Computed values

r2SCAN+rVV10 predicts that BiScTeO6 (P-31c) has an energy of formation of -2.0 eV/atom.
r2SCAN+rVV10 predicts that Au2GeF8 (No. 2) has a bulk modulus of 37 GPa.
HSE06 gives In2W3O12 (Pbcn) a net moment of 0.0 μB/atom.
r2SCAN predicts that Pd6Ca2As5 (No. 139) has a resistivity at 300 K of a square wire 8 nm wide in r2SCAN, with any correction for spin-orbit coupling of 59.1 μΩ cm, a Drude lifetime of the electrons at 300 K in r2SCAN, with any correction for spin-orbit coupling of 5.4 fs, a phonon-limited resistivity at 77 K by Ziman's formula in r2SCAN, with any correction for spin-orbit coupling of 9.95 μΩ cm, a plasma energy in r2SCAN, with any correction for spin-orbit coupling of 4.42 eV, a rise of the phonon-limited resistivity with temperature at 300 K in r2SCAN, with any correction for spin-orbit coupling of 0.344 % per K and a ratio of the highest to the lowest resistivity by direction in r2SCAN, with any correction for spin-orbit coupling of 1.02.
r2SCAN gives Nb5Sb4 (No. 87) a redness a* less yellowness b* of -1.7.
r2SCAN gives Ti2Sc2N3 (No. 166) a bulk modulus of 200 GPa.
HSE06 gives TlZr2N MAX phase (remark: without scattering by electrons; metallic, and in good metals electrons carry most of the heat; the lattice part leaves out scattering by electrons, so may be too high) a lattice thermal conductivity along a at 300 K by the Boltzmann equation in HSE06 of 14.89 W/(m K), a lattice thermal conductivity along b at 300 K by the Boltzmann equation in HSE06 of 14.89 W/(m K), a lattice thermal conductivity along c at 300 K by the Boltzmann equation in HSE06 of 5.43 W/(m K), a mean lattice thermal conductivity with one isotope of each element at 300 K by the Boltzmann equation in HSE06 of 12.70 W/(m K) and a lattice thermal conductivity in its best direction at 300 K by the Boltzmann equation in HSE06 of 14.89 W/(m K).
r2SCAN gives MoMn2B4 (Immm) a bulk modulus of 261 GPa.
r2SCAN+rVV10 gives the (3-2-12) surface of Sr14Sn3As12 (R3) (remark: may be polar) a surface energy of 0.8 J/m2.
r2SCAN predicts that Sc4GeS2 (No. 62) has a bulk modulus of 90 GPa.
r2SCAN, from the Fermi surface predicts that Ni12Dy2As7 (No. 174) has a mean plasma frequency of 1.95 eV.
r2SCAN predicts that Cu3PSe4 (I-42m) (temperature: 300) has a lattice thermal conductivity along c at 300 K by the Boltzmann equation in r2SCAN of 3.13 W/(m K).
r2SCAN+rVV10 with independent particles and HSE06's gap predicts that ordered In0.75Al0.25P (No. 215) has a spread of the onset of absorption between polarisations of 0.00 eV, an electronic permittivity by independent particles of 8.57 and an absorption coefficient at 589 nm of 1.15 per μm.
r2SCAN predicts that ZnGa4As4S (R3m) has a lattice thermal conductivity along a at 300 K by the Boltzmann equation in r2SCAN of 22.29 W/(m K), a lattice thermal conductivity along b at 300 K by the Boltzmann equation in r2SCAN of 22.29 W/(m K), a lattice thermal conductivity along c at 300 K by the Boltzmann equation in r2SCAN of 17.10 W/(m K), a free path beyond which half of the heat is carried at 300 K by the Boltzmann equation in r2SCAN of 201.7 nm, a mean lattice thermal conductivity with one isotope of each element at 300 K by the Boltzmann equation in r2SCAN of 20.95 W/(m K) and a share of the heat-carrying phonons' scattering that is by four-phonon collisions at 300 K by the Boltzmann equation in r2SCAN of 9.0 %.
r2SCAN predicts that the (01-12) surface of Na2SO3 (P-3) has a surface energy of 0.5 J/m2.
HSE06 gives Ba6ZrO8 (Fm-3m) (temperature: 300) a lattice thermal conductivity along c at 300 K by the Boltzmann equation in HSE06 of 1.67 W/(m K).
r2SCAN gives inverse spinel Ga2MgO4 (No. 91) (remark: without LO-TO splitting) a top optical phonon of 736 cm-1. In the lab, Ga2MgO4 (alloy, Fd-3m) shows a highest zone-centre phonon of 752.2 cm⁻¹ (Raman).
r2SCAN+rVV10 predicts that the (0001) facet of β-As2Te3 has a surface energy of 0.2 J/m2.
r2SCAN gives cuprostibite (Cu2Sb) a density of 8.51 g/cm³, an energy above competing phases of 30 meV/atom and a states at Fermi level of 0.27 per eV per atom. In the lab, it shows a density of 8.42 g/cm³ (cuprostibite, calculated from cell, natural mineral, X-ray).
r2SCAN+rVV10 predicts that Mg4Sr3Ge4 (No. 71) has a density of 4.09 g/cm³, an energy above competing phases of 10 meV/atom, a cohesive energy of 3.26 eV/atom and a states at Fermi level of 0.10 per eV per atom.
HSEsol gives B8 MgTe a volume of 26 Å³/atom. In experiments on MgTe (P63mc), the volume is 33.00 Å³/atom (diffraction).
HSE06 gives ZrSi2O6 (C2/c) an electronic permittivity of 2.87, a lowest optical vibration at Γ of 100 cm⁻¹ and a highest vibration at Γ, with the longitudinal shift of 1193 cm⁻¹.
r2SCAN gives the (0001) facet of ZnFe4 (No. 166) a work function of 4.4 eV.
Boltzmann equation in r2SCAN+rVV10 predicts that ScYSe3 (No. 63) has a share of the lattice thermal conductivity that is tunnelling between modes at 300 K by the Boltzmann equation in r2SCAN of 8.22 %, a ratio of the best direction's lattice thermal conductivity to the worst's at 300 K by the Boltzmann equation in r2SCAN of 1.91, a lattice thermal conductivity in its worst direction at 300 K by the Boltzmann equation in r2SCAN of 1.85 W/(m K), a mean width of the phonons, as a share of their frequency, at 300 K by the Boltzmann equation in r2SCAN of 1.98 % and a mean lattice thermal conductivity at 300 K by the Boltzmann equation in r2SCAN of 2.43 W/(m K).
PBEsol predicts that TiSc3N4 (No. 65) has a density of 4.69 g/cm³, an energy above competing phases of 2 meV/atom and a states at Fermi level of 0.17 per eV per atom.
Boltzmann equation in the hybrid HSE06, with Na's mass set to 6.9 gives NaGe2N3 (No. 36) (temperature: 300, mass of: Na, mass: 6.9) a mean lattice thermal conductivity at 300 K by the Boltzmann equation in HSE06, with one element's mass changed of 41.21 W/(m K), a lattice thermal conductivity in its best direction at 300 K by the Boltzmann equation in HSE06, with one element's mass changed of 44.41 W/(m K), a lattice thermal conductivity in its worst direction at 300 K by the Boltzmann equation in HSE06, with one element's mass changed of 35.40 W/(m K), a ratio of the best direction's lattice thermal conductivity to the worst's at 300 K by the Boltzmann equation in HSE06, with one element's mass changed of 1.25, a mean lattice thermal conductivity with one isotope of each element at 300 K by the Boltzmann equation in HSE06, with one element's mass changed of 43.95 W/(m K) and a mean width of the phonons, as a share of their frequency, at 300 K by the Boltzmann equation in HSE06, with one element's mass changed of 0.57 %.
r2SCAN gives the (101) surface of Sc5Rh (C2/m) a surface energy of 1.2 J/m2.
a fit to the RPA's screening (on r2SCAN's bands) predicts that Bi2CaO4 (No. 12) has an inverse range of the screening of 1.30 Å⁻¹.
r2SCAN+U, with HSE06's ε∞ predicts that spinel Ni2GeO4 has a highest vibration at Γ, with the longitudinal shift of 768 cm⁻¹.
an optimally tuned hybrid with spin-orbit coupling predicts that CuBC4N4 (No. 215) has a theoretical band gap of 5.8 eV.
r2SCAN predicts that GeSiO4 (P3121) (temperature: 300) has a lattice thermal conductivity along c at 300 K by the Boltzmann equation in r2SCAN of 9.49 W/(m K).
r2SCAN+U with independent particles and r2SCAN+U's gap, at long wavelengths gives LaMo2O6 (P21) a long-wave birefringence by independent particles of 0.322 and a long-wave refractive index by independent particles of 2.34.